At the rVV10 level, C6H8N2Se2 (P21/c, no. 14) shows a ΔEf of -0.05 eV atom⁻¹. At the PBEsol+D3(BJ)-ATM level, K4WO5 (I4, no. 79) (+2% biaxial strain in the (110) plane, other dimensions held) shows an E_strain of 3.533 meV per atom and an average in-plane stress (tensile positive) of 1.614 GPa. According to rVV10, C20H10N4S2 (P-1) has an effective mass of electrons of 2.10 mₑ. According to r²SCAN+SOC, RbUO3Cl (P21/m, no. 11) (+2% uniaxial strain along [100]) has a mean atomic volume of 21.4 Å³/atom. Experimentally, unstrained RbUO3Cl (P21/m) has a volume of 20.88 Å³/atom (296 K, diffraction).